Computed values

Crystal & Space group & Case & Method & Remark & Result & experimental value \\
\hline
Ti3Mo3Al2C4 & P3m1 & -2% biaxial strain in the (10-10) plane & PET-OMat-S (machine-learned potential) & - & ΔE vs. the undeformed cell 12.28 meV atom⁻¹; avg. in-plane stress (+ = tension) -8.242 GPa & - \\
LuAuSn & F-43m, no. 216 & -0.8% uniaxial deformation along [001] & DFT (PBE) & - & cell volume per atom 24.4 Å^3/atom & unstrained LuAuSn (F-43m): volume = 23.58 Å³/atom (diffraction) \\
InB$_{5}$As$_{6}$ & Amm2, no. 38 & - & RPBE & - & density of states N(E) averaged over approximately E$_{F}$ ± 0.4 eV 0.086 states/eV per atom & - \\
MgCd$_{2}$HgSe$_{4}$ & Pmm2, no. 25 & ε = +3% along [010], all other strain components zero & DFT (PBE) & - & hole effective mass m$_{h}$* harmonically averaged over directions 0.163 mₑ; ΔE vs. the undeformed cell 5.054 meV atom⁻¹; uniaxial stress (tension positive) 1.946 GPa & - \\
K$_{2}$PdCl$_{4}$ (potassium tetrachloropalladate(II)) & P4/mmm, no. 123 & biaxially strained by +1.5% in the (001) plane & DFT (r2SCAN) & - & ΔE vs. the undeformed cell 0.959 meV atom⁻¹; avg. in-plane stress (+ = tension) 0.468 GPa & - \\
SrZrC4 & C2/m & - & SevenNet-0 (machine-learned potential) & without LO-TO splitting & maximum zone-center phonon frequency (no LO-TO splitting) 1669 cm⁻¹ & - \\
Li$_{2}$AgPb & F-43m, no. 216 & - & DFT (r2SCAN) & - & ΔE$_{f}$ -0.30 eV atom⁻¹ & - \\
wurtzite beryllium telluride & P6$_{3}$mc, no. 186 & - & DFT (r2SCAN) & - & Voigt–Reuss–Hill shear modulus 42.22 GPa; E$_{Hill}$ 102.5 GPa; C$_{11}$ 120.8 GPa; C$_{12}$ 34.49 GPa; C$_{13}$ 21.54 GPa & - \\
B2 FeCo & Pm-3m & - & DFT-LDA & - & Debye characteristic temperature from elastic data 509.8 K & - \\
L12 Ni$_{3}$Fe & Pm-3m, no. 221 & at 7.5 GPa & MACE-MPA-0 (machine-learned potential) & - & cell volume per atom 10.8 Å^3/atom & Ni3Fe (Pm-3m) at ambient pressure: volume = 11.14 Å³/atom (diffraction) \\
LiNbCl3 & P63/mmc & - & DFT (PBEsol) & - & C$_{11}$ 44.12 GPa; C$_{12}$ 36.40 GPa; C$_{13}$ 12.60 GPa; C$_{33}$ 71.46 GPa; C$_{44}$ -0.90 GPa & - \\
cubic SrTiO3 & Pm-3m & -4.5% biaxial strain in the (001) plane, other dimensions held & rigid-ion Morse (force field) & - & ΔE vs. the undeformed cell 68.55 meV atom⁻¹; avg. in-plane stress (+ = tension) -22.97 GPa & - \\
Hf$_2$SrBaO$_6$ & P4/mmm & under 4.5 GPa & DFT (PBEsol) & - & electron effective mass 0.45 mₑ & - \\
K4PbI6 & Pbam & +1% uniaxial strain along [001] & DFT (PBEsol) & - & cell volume per atom 40.8 Å^3/atom & - \\
Al$_{3}$As$_{2}$Sb & I-4m2, no. 119 & - & DFT (PBE) & - & polycrystalline transverse sound velocity 3.091 km s⁻¹; Debye characteristic temperature from elastic data 345.8 K & - \\
TaRu$_{2}$Ag & Fm-3m, no. 225 & - & SevenNet-l3i5 (machine-learned potential) & - & polycrystalline P-wave velocity 4.703 km s⁻¹; polycrystalline transverse sound velocity 1.724 km s⁻¹; Debye characteristic temperature from elastic data 231.6 K & - \\